First-principles data

Task: estimate the DFT (r2SCAN) result for HoCoSi<sub>2</sub> (space group Cmcm).
Answer: volume per atom 15.9 Å^3/atom
In the lab, HoCoSi2 (Cmcm) shows a volume of 15.36 Å³/atom (diffraction).

Q: What does hybrid DFT (HSE06) give for Nd<sub>8</sub>Ti<sub>8</sub>O<sub>19</sub>Se<sub>9</sub> (space group P4/mmm) (remark: 4f levels left out)?
A: The theoretical VBM–CBM gap is 1.28 eV.

Q: What does DFT (r2SCAN) give for Li2PdNbO2 (space group P-6m2)?
A: The volume per atom is 11.2 Å^3/atom.

Task: estimate the DFT (r2SCAN) result for ZrV<sub>2</sub>O<sub>7</sub> (zirconium pyrovanadate) (space group R-3).
Answer: volume per atom 19.4 Å^3/atom

Task: estimate the DFT-PBEsol result for YPd<sub>2</sub>Si<sub>2</sub> (space group I4/mmm).
Answer: square-wire resistivity ρ (w = 8 nm, T = 300 K) 15.9 uOhm cm

Task: estimate the r2SCAN+rVV10 result for KAsBr<sub>4</sub> (space group Pnna).
Answer: theoretical E<sub>P</sub> at the smallest direct gap 1.34 eV

Task: estimate the DFT (r2SCAN) result for Na<sub>5</sub>(HPO<sub>4</sub>)(PO<sub>4</sub>) (space group Pmn2<sub>1</sub>).
Answer: volume per atom 13.2 Å^3/atom

Task: estimate the DFT (r2SCAN) result for BiRhO3 (space group R3c).
Answer: volume per atom 12.4 Å^3/atom

Q: What does DFT (r2SCAN) give for YPd<sub>2</sub>Si (space group Pnma)?
A: The current spin polarization P (majority minus minority) is 0.0 %, the smallest principal plasma frequency is 1.90 eV, the maximum directional plasma frequency ω<sub>p</sub>,max is 2.94 eV, the resistivity–mean free path product is 30.2 10⁻¹⁶ Ω m², the best-axis ρλ product is 21.4 10⁻¹⁶ Ω m² and the (ρλ)_max (worst axis) is 48.6 10⁻¹⁶ Ω m².

Task: estimate the hybrid DFT (HSE06) result for tetragonal thallium(I) pertechnetate.
Answer: theoretical minimum direct energy gap 2.92 eV and bandgap calculated with spin–orbit coupling (SOC) 2.79 eV

Q: What does r2SCAN+rVV10 with independent particles and HSE06's gap give for C<sub>3</sub>N<sub>4</sub> (tricarbon tetranitride) (space group Cmcm)?
A: The ion-clamped dielectric constant within the independent-particle approximation (IPA) is 4.60, the polarization anisotropy of the absorption onset is 0.49 eV, the maximum theoretical power conversion efficiency (PCE) of a solar absorber layer 500 nm thick is 3.5 % and the α at λ = 589 nm is 0.00 per μm.

Task: estimate the DFT (r2SCAN) result for Hf<sub>2</sub>CN (space group R-3m).
Answer: volume per atom 12.1 Å^3/atom

Task: estimate the DFT (r2SCAN) result for ScAlGe (space group I4/mmm).
Answer: enthalpy of formation -0.63 eV atom⁻¹

Q: What does r2SCAN+rVV10 with independent particles and r2SCAN+rVV10's gap, where absorption reaches 1 per μm give for Rb<sub>4</sub>Au<sub>3</sub>Br (space group Im-3m)?
A: The photon energy at which the absorption coefficient reaches 1 μm⁻¹ is 1.53 eV.

Task: estimate the DFT (r2SCAN) result for ZnSnS<sub>2</sub> (space group Pnma).
Answer: enthalpy of formation -0.69 eV atom⁻¹

Task: estimate the r2SCAN+rVV10 result for KInBr4 (space group Pnna).
Answer: enthalpy of formation -1.34 eV atom⁻¹